First-principles data

Q: What does r²SCAN give for a (012)-oriented ordered Ti₂In₀.₅Al₀.₅N surface [Pmmn, no. 59]?
A: The specific surface energy is 1.85 J m⁻².

Task: estimate the r²SCAN result for titanium pyroarsenate [C2/c, no. 15].
Answer: average volume per atom 12.6 Å³ per atom
In experiments on TiAs2O7 (C2/c), the volume is 12.46 Å³/atom (298 K, diffraction).

Q: What does r²SCAN+rVV10 give for KY2ThSb2Te2 [R-3m]?
A: The modulus of elasticity in shear is 27 GPa and the elastic modulus is 68 GPa.

Q: What does r²SCAN give for TlSr2La4Hf10Se6S20 [C2/m]?
A: The volumetric mass density is 5.82 g/cm3, the energy relative to competing phases is 1 meV/atom, the E_coh is 5.66 eV/atom and the DOS at E_F is 0.27 per eV per atom.

Q: What does r²SCAN give for TiHg₂ [I4/mmm, no. 139]?
A: The volumetric mass density is 12.58 g/cm3, the energy relative to competing phases is 44 meV/atom, the E_coh is 1.91 eV/atom and the DOS at E_F is 0.54 per eV per atom.

Task: estimate the HSE result for chromatite (calcium chromate(VI)).
Answer: calculated electronic band gap 3.68 eV

Task: estimate the r²SCAN result for a (111)-oriented Ba₃SrZr₄O₁₁Te surface [P4/nmm, no. 129].
Answer: specific surface energy 1.01 J m⁻²

Task: estimate the r²SCAN result for Mn₁₀AlSi₉N₂₀ [P1, no. 1].
Answer: volumetric mass density 4.36 g/cm3, energy relative to competing phases 41 meV/atom and E_coh 5.35 eV/atom